{"formula": "NaCl-type InTe", "case": "-1% strain applied along the [001] axis", "lab value": "unstrained InTe (Fm-3m): volume = 29.22 Å³/atom (diffraction)", "xc": "PET-OMat-S (machine-learned potential)", "volume [Å^3/atom]": 31.0}
{"formula": "In4Sb3P", "sg": "P-43m", "xc": "r²SCAN", "volume [Å^3/atom]": 32.6}